BaSrInF₇ [Pnma, no. 62] by DFT (r2SCAN) → formation energy -3.70 eV/atom
Sr₂Ca₃O₅ [R-3m, no. 166] by DFT (r2SCAN) → density 4.17 g/cm³, energy above competing phases 49 meV/atom, cohesive energy 5.48 eV/atom
Cu3MgGe4O12 [Pmma] by r2SCAN+U → formation energy -1.68 eV/atom
MoSbS4 [P3] by r2SCAN+rVV10 → density 4.54 g/cm³, energy above competing phases 61 meV/atom, cohesive energy 4.09 eV/atom, states at Fermi level 0.23 per eV per atom
GaHf3N5 [I-4m2] by DFT (r2SCAN) (remark: the magnetic order is undecided) → net magnetic moment 0.03 μB/atom
tellurium dioxide [I-42d, no. 122] by optB86b-vdW → formation energy -1.06 eV/atom; vs experiment: TeO2 (P41212): formation enthalpy -77.1 kcal/mol, or -1.11 eV/atom (298 K)
BaTa₅Ni₃ [Cmme, no. 67] by DFT (r2SCAN) → formation energy 0.16 eV/atom
TaMo₂GaB₄ [Pmmm, no. 47] by the RPA on the bulk modulus (on r2SCAN's orbitals) → bulk modulus by the RPA 270 GPa
ZrO(CO3) [Pbcm] by r2SCAN+rVV10 → formation energy -2.52 eV/atom
PdCu₂Sb₂ [P6₃/mmc, no. 194] by r2SCAN+rVV10 → volume 18.1 Å³/atom
Mn2CrOsO6 [R3] by r2SCAN+U → shear modulus 83 GPa, Young's modulus 219 GPa
ZnSbP [Pna2₁, no. 33], without spin polarization by r2SCAN+rVV10 → volume 25.0 Å³/atom
arsenic [R-3m, no. 166] by r2SCAN+rVV10 → volume 23.9 Å³/atom; vs experiment: As (Cmce): volume 22.43 Å³/atom (diffraction)
NbO(PO4) [P-4m2], (001) surface by DFT (r2SCAN) (remark: may be polar) → surface energy 2.05 J/m2
GeNbO₄ [R-3m, no. 166] by DFT (r2SCAN) → volume 12.2 Å³/atom
Ba₂Sc₂Se₅ [Cmcm, no. 63] by DFT (r2SCAN) → density 4.90 g/cm³, energy above competing phases 99 meV/atom, cohesive energy 4.84 eV/atom